rVV10 gives AgH4C2N3S2 [P21/c] a V/N of 13 A^3/atom. Experiment gives it a volume of 12.92 Å³/atom (100 K, diffraction).

MS1 predicts that palmierite-type Ba3Nb2O8 [R-3m] (at 3 GPa) has a V/N of 17 A^3/atom. In the lab, Ba3Nb2O8 (R-3m) at ambient pressure shows a volume of 17.29 Å³/atom (diffraction).

rSCAN gives CuSe [R3m] a V/N of 20 A^3/atom. As measured, CuSe (P63/mmc) has a volume of 19.31 Å³/atom (diffraction).

HSE06 gives RbMg4PAs2 [P4/mmm] a V/N of 25 A^3/atom.

MACE-MPA-0 (machine-learned potential) gives pyrite-type SnO2 [Pa-3] a V/N of 11 A^3/atom. When SnO2 (P42/mnm) is measured, the volume is 11.92 Å³/atom (diffraction).

rVV10 predicts that Mn2Ga2Se5 [P-3m1] (remark: not the ground state) has a V/N of 24 A^3/atom.

PBEsol gives InAl2GaP3Sb [Imm2] a V/N of 24 A^3/atom.

PET-OMat-S (machine-learned potential) predicts that RuNi4 [Immm] has a V/N of 11 A^3/atom.

MACE-MPA-0 (machine-learned potential) gives Ba2ZnBi2 [Ibam] (-2.4% uniaxial strain along [010]) a V/N of 38 A^3/atom. In the lab, unstrained Ba2ZnBi2 (Ibam) shows a volume of 36.96 Å³/atom (200 K, diffraction).

vdW-DF2 predicts that NbNi2Si [Fm-3m] has a V/N of 14 A^3/atom.

PBEsol predicts that SrAuSi2 [Cmcm] has a V/N of 21 A^3/atom.

PET-OMat-S (machine-learned potential) predicts that Nb3Sb2 [R-3m] (at 4 GPa) has a V/N of 21 A^3/atom.